First-principles data

GGA-PBE predicts that CdHgSSe in R3m has a lattice parameter along the a axis of 4.318 Å and a lattice constant c of 21.11 Å.
GGA-PBE predicts that thortveitite-type scandium disilicate has a lattice parameter along the a axis of 6.551 Å, a cell parameter along the b axis of 8.578 Å, a lattice constant c of 4.733 Å, a D_calc of 3.306 g cm⁻³, a mean nearest-neighbour (NN) spacing of 1.723 Å and an angle between the a and c axes of the conventional cell of 102.9 deg. Experiment gives it a = 6.503, b = 8.498, c = 4.682 Å (structure refinement, on the paper's own axes) and a density of 3.3 g/cm³ (thortveitite).
r²SCAN gives P substituting for Te in antifluorite rubidium telluride in No. 225 (1 in every 8 substituted) a lattice parameter along the a axis of 8.508 Å, a mean distance between the dopant and its 8 nearest neighbours of 3.599 Å and a ΔV/V (per-atom volumes) of -1.634 %.
r2SCAN+D3(BJ) gives Nb substituting for W (site 2 of 4) in W2SeTe3 in No. 6 (Nb doping level: 6.25%) a lattice parameter along the a axis of 6.280 Å, a cell parameter along the b axis of 3.415 Å, a lattice constant c of 14.02 Å, a mean distance between the dopant and its 8 nearest neighbours of 2.818 Å and a ΔV/V (per-atom volumes) of 0.350 %.